DFT results

When calcite-type AlBO3 in #167 is calculated with r²SCAN, the atomic volume is 8 Å3/atom. In experiments on it, the volume is 7.91 Å³/atom (diffraction).

We ran r²SCAN on Ba2AgC in #2 and found that its atomic volume is 35 Å3/atom.

We ran r²SCAN+rVV10 on In2V2Te5 in P63/mmc and found that its atomic volume is 30 Å3/atom.

We ran r²SCAN+U on HfMoO4 in #14 and found that its atomic volume is 11 Å3/atom.

We ran r²SCAN on Gd2MoO5 in #87 and found that its atomic volume is 14 Å3/atom.

We ran r²SCAN on Ba3MoN3 in #176 and found that its atomic volume is 25 Å3/atom.

We ran r²SCAN0 on CsPO3 in P21/c and found that its atomic volume is 18 Å3/atom.

We ran r²SCAN+U on NiScRhO5 in #14 and found that its atomic volume is 10 Å3/atom.

When Na4LiF5 in #156 is calculated with r²SCAN+U, the atomic volume is 12 Å3/atom.

We ran r²SCAN on Fe2B7 in #55 and found that its atomic volume is 7 Å3/atom.

When Sr3YScAs4 in #36 is calculated with r²SCAN, the atomic volume is 29 Å3/atom.

We ran LDA on YPtGe in #62 and found that its atomic volume is 18 Å3/atom.

When MgNb2Si in #26 is calculated with r²SCAN, the atomic volume is 18 Å3/atom.

We ran r²SCAN on BaSrY2S5 in Pnma and found that its atomic volume is 26 Å3/atom.

When Pd3Te2 in #11 is calculated with r²SCAN, the atomic volume is 22 Å3/atom.

When FeCo3 in #71 is calculated with r²SCAN, the atomic volume is 11 Å3/atom.